| compound | symmetry | functional | shear modulus μ [GPa] | Young's modulus (Y) [GPa] | negative ratio of transverse to axial strain | crystal density [g cm⁻³] | bulk modulus [GPa] | universal elastic anisotropy (A$_U$) | measured |
|---|---|---|---|---|---|---|---|---|---|
| La$_6$MnSn$_2$S$_{14}$ | P3, #143 | r2SCAN | 28.1 | 72.8 | 0.29 | 4.65 | 58.7 | 0.73 | - |
| ferruccite (NaBF$_4$) | - | r2SCAN | 14.3 | 36.9 | 0.29 | 2.62 | 29.1 | 3.2 | density = 2.507 g/cm³ (ferruccite, from unit cell, X-ray) |
| K2TiSi3O9 | R3 | r2SCAN | 43.3 | 101 | 0.16 | 2.73 | 48.9 | 0.19 | - |
| Ca$_3$Au$_2$In$_4$ | C2/m, #12 | r2SCAN | 26.3 | 67.5 | 0.28 | 7.11 | 47.5 | 0.63 | - |
| Ti$_2$NbAlB$_8$ | P6/mmm, #191 | r2SCAN | 193 | 459 | 0.19 | 4.80 | 242 | 0.57 | - |
| La$_2$NiBi | Pnma, #62 | r2SCAN+rVV10 | 28.9 | 73.4 | 0.27 | 7.89 | 52.6 | 0.15 | - |
| ErCo2Si2 | #139 | r2SCAN | 111 | 271 | 0.22 | 8.01 | 164 | 0.16 | - |
| NaLiB$_2$N$_2$H$_{10}$ | P$\bar{1}$, #2 | r2SCAN+rVV10 | 7.0 | 18.6 | 0.32 | 1.13 | 14.9 | 5.5 | - |
| CaAs$_2$P | P$\bar{1}$, #2 | r2SCAN | 26.8 | 67.7 | 0.27 | 4.09 | 46.8 | 3.2 | - |
| SrGeO$_3$ | P2$_1$/c, #14 | r2SCAN | 32.4 | 83.6 | 0.29 | 4.67 | 61.1 | 2.3 | SrGeO3 (Pm-3m): bulk modulus = 203 GPa (powder, synchrotron X-ray diffraction at 22-55 GPa); SrGeO3 (triclinic, P-1): density = 4.47 g/cm³ (direct density measurement) |
| La5SbSe4 | Immm | r2SCAN+rVV10 | 36.1 | 92.5 | 0.28 | 6.38 | 70.9 | 2.6 | - |
| vacancy-ordered double perovskite Cs2TeCl6 | Fm-3m | r2SCAN+rVV10 | 8.8 | 22.3 | 0.26 | 3.61 | 15.8 | 0.40 | density = 3.51 g/cm³ (cubic) |
| Ba4Nb2O9 | P-3m1 | r2SCAN | 46.5 | 118 | 0.27 | 5.74 | 83.6 | 0.15 | - |
| PtAlCrO$_6$ | P4$_2$nm, #102 | r2SCAN | 118 | 306 | 0.29 | 7.07 | 247 | 2.0 | - |
| Sc$_5$AsSe$_4$ | Immm, #71 | r2SCAN | 48.8 | 124 | 0.27 | 5.01 | 88.1 | 1.3 | - |
| LuCuSn | P6$_3$/mmc, #194 | r2SCAN | 48.3 | 122 | 0.26 | 9.64 | 79.1 | 0.51 | - |
| Mn$_3$Rh$_4$Ge | I4/mmm, #139 | r2SCAN | 93.1 | 239 | 0.28 | 9.73 | 185 | 0.12 | - |
| NbAuZn$_2$ | P4/mmm, #123 | r2SCAN | 51.5 | 138 | 0.34 | 11.1 | 147 | 1.4 | - |
| cubic Pb$_2$MgTeO$_6$ | - | r2SCAN | 71.7 | 183 | 0.28 | 8.64 | 136 | 0.04 | - |
| Hf$_2$TiPd$_4$As$_4$ | Pm, #6 | r2SCAN | 53.6 | 142 | 0.33 | 9.72 | 136 | 0.26 | - |
| SrCuSbTe3 | P21/m | r2SCAN+rVV10 | 20.7 | 52.7 | 0.27 | 5.95 | 37.7 | 0.85 | - |
| Cr3C2 | Pnma | r2SCAN | 183 | 437 | 0.20 | 6.71 | 239 | 0.12 | shear modulus = 182 GPa (polycrystal, ultrasonic interferometry), Young's modulus = 459 GPa (polycrystal, ultrasonic interferometry), Poisson's ratio = 0.28, density = 6.68 g/cm³ (orthorhombic, X-ray density), bulk modulus = 292 GPa (powder, synchrotron XRD in a diamond anvil cell to 44.5 GPa) |
| NbNi$_4$Ru | F$\bar{4}$3m, #216 | r2SCAN | 124 | 318 | 0.28 | 9.87 | 244 | 0.00 | - |
| Ca$_2$AsI | R$\bar{3}$m, #166 | r2SCAN+rVV10 | 23.1 | 57.0 | 0.23 | 3.85 | 35.2 | 0.19 | - |
| KNbS$_2$ | P6$_3$/mmc, #194 | r2SCAN | 49.5 | 122 | 0.24 | 4.04 | 77.5 | 0.11 | - |
| Li$_5$BiO$_5$ | C2/m, #12 | r2SCAN | 57.1 | 141 | 0.24 | 4.65 | 87.6 | 0.53 | - |
| ScPdSn | P$\bar{6}$2m, #189 | r2SCAN | 52.7 | 137 | 0.30 | 7.69 | 112 | 0.41 | - |
| RhIrP | F$\bar{4}$3m, #216 | r2SCAN | 102 | 271 | 0.34 | 12.8 | 275 | 2.7 | - |
| CsGaSiO$_4$ | P6$_3$, #173 | r2SCAN | 38.0 | 96.7 | 0.27 | 4.23 | 69.4 | 0.45 | - |
| BaZn2Ti2O7 | Imm2 | r2SCAN | 37.6 | 101 | 0.34 | 5.21 | 85.6 | 4.9 | - |
| gamma TiAl | - | r2SCAN | 76.3 | 187 | 0.23 | 3.86 | 115 | 0.95 | TiAl (γ, P4/mmm): shear modulus = 70.1 GPa, Young's modulus = 175 GPa, Poisson's ratio = 0.238, bulk modulus = 110 GPa (298 K); TiAl (γ, tetragonal, P4/mmm): density = 3.84 g/cm³ |
| CaYIn | P6$_3$/mmc, #194 | r2SCAN | 32.4 | 78.5 | 0.21 | 4.63 | 44.8 | 0.10 | - |